DFT results

[r²SCAN+D3(BJ)] hexagonal B6N5As [P-6m2, no. 187], at the lattice parameters of B6N5P: calculated band gap = 0.00 eV
[DFT (LDA)] TiSiC2 [P3m1], -2.4% biaxial strain in the (0001) plane: calculated band gap = 0.75 eV
[DFT (PBEsol)] monoclinic Ni8Ge3Si5 [Cm, no. 8], -0.8% [010] uniaxial strain: calculated band gap = 0.00 eV
[HSE06@PBE] SnGe2SiO8 [P2/m], +1% biaxial strain in the (001) plane: calculated band gap = 3.45 eV
[DFT (PBEsol)] SnSiO4 [Cmmm]: calculated band gap = 2.36 eV
[DFT (PBEsol)] rhombohedral MoAl6O12 [R-3, no. 148], shear strain of +2.25% between the [11-20] and [1-100] directions: calculated band gap = 2.43 eV
[hybrid DFT (HSE06)] trigonal ZnCdTe2 [P3m1, no. 156], +3% biaxial strain parallel to (0001): calculated band gap = 1.61 eV
[GW (G₀W₀@PBE)] trigonal lanthanum oxide [P-3m1, no. 164]: calculated band gap = 5.34 eV [lab value: band gap 5.7 eV]
[hybrid DFT (HSE06)] vacancy-ordered double perovskite cesium hexachlorotitanate: calculated band gap = 3.64 eV [lab value: Cs2TiCl6 (Fm-3m): optical gap 2.54 eV (film, optical absorption onset)]
[DFT (LDA)] orthorhombic PdPtSi2 [Pmn2_1, no. 31], -1% [100] uniaxial strain: calculated band gap = 0.00 eV
[PBE0@PBE] trigonal SnSi5C6 [P3m1, no. 156]: calculated band gap = 2.29 eV
[HSE06@PBE] trigonal MoWSe2Te2 [P3m1, no. 156], +2% biaxial strain parallel to (0001) (remark: doubtful: the step to a band edge, which was taken from another method's bands, may not hold here): calculated band gap = 0.92 eV
[WC] InF [Pm-3m]: calculated band gap = 0.00 eV
[DFT (LDA)] Ti2HgC2 [P4mm], +1.5% uniaxial strain along [110]: calculated band gap = 0.00 eV
[DFT (PBEsol)] monoclinic ZnMg5S6 [C2/m, no. 12], +2% [100] uniaxial strain: calculated band gap = 1.72 eV
[GW (G₀W₀@PBE)] cubic magnesium sulfide [F-43m, no. 216]: calculated band gap = 5.14 eV
[r²SCANh] monoclinic In6Se7 [P2_1/m, no. 11], +0.8% biaxial strain parallel to (001) (remark: doubtful): calculated band gap = 0.72 eV [lab value: unstrained In6Se7 (P21/m): band gap 0.73 eV (300 K, microtransmittance)]
[DFT (LDA)] rhombohedral ZnMgSe2 [R-3m, no. 166]: calculated band gap = 0.21 eV
[DFT (LDA)] rhombohedral AlCuSSe [R3m, no. 160]: calculated band gap = 0.24 eV
[HSE06@PBE] cubic cesium strontium bromide [Pm-3m, no. 221], at the lattice parameters of CsCaBr3: calculated band gap = 5.71 eV
[r²SCAN+rVV10] InGa3Al2As6 [P3m1], +1% biaxial strain in the (11-20) plane, other dimensions held: calculated band gap = 0.61 eV
[DFT (PBE)] monoclinic ZnHgCd4S6 [Cm, no. 8]: calculated band gap = 0.79 eV
[hybrid DFT (HSE06)] tetragonal Hf2PbCaO6 [P4/mmm, no. 123]: calculated band gap = 4.15 eV
[DFT (PBE)] Nb2AsP [Pc], at 6 GPa: calculated band gap = 0.00 eV
[DFT (PBE)] t-hafnium oxide: calculated band gap = 4.68 eV [lab value: HfO2 (phase not stated): band gap 5.8 eV (approximate)]
[hybrid DFT (HSE06)] tetragonal AlTlBi2O6 [P4/mmm, no. 123]: calculated band gap = 0.00 eV
[rev-vdW-DF2] h-BN [P63/mmc], -1% uniaxial strain along [11-20]: calculated band gap = 3.55 eV [lab value: unstrained BN (hexagonal, P63/mmc): band gap 5.9 eV (direct)]
[DFT (LDA)] rhombohedral BiSbSe2Te [R3m, no. 160], (0001) in-plane biaxial strain of +2.4%, no out-of-plane cell relaxation: calculated band gap = 0.20 eV [lab value: unstrained BiSbSe2Te (phase not stated): band gap 0.3 eV (single crystal, approximate, bulk gap of topological insulator)]
[GW (G₀W₀@PBE)] trigonal AlInScN3 [P3m1, no. 156], +1% biaxial strain parallel to (0001): calculated band gap = 2.80 eV
[DFT (r2SCAN)] rhombohedral IGZO [R3m, no. 160], -1.5% [0001] uniaxial strain: calculated band gap = 1.82 eV [lab value: unstrained InGaZnO4 (phase not stated): band gap 3.4 eV]
[HSE06@PBE] orthorhombic ZnCdSeTe [Pmm2, no. 25], -2% biaxial strain parallel to (001): calculated band gap = 1.47 eV
[DFT (PBEsol)] trigonal K2Sb2Al2O7 [P-3m1, no. 164]: calculated band gap = 3.38 eV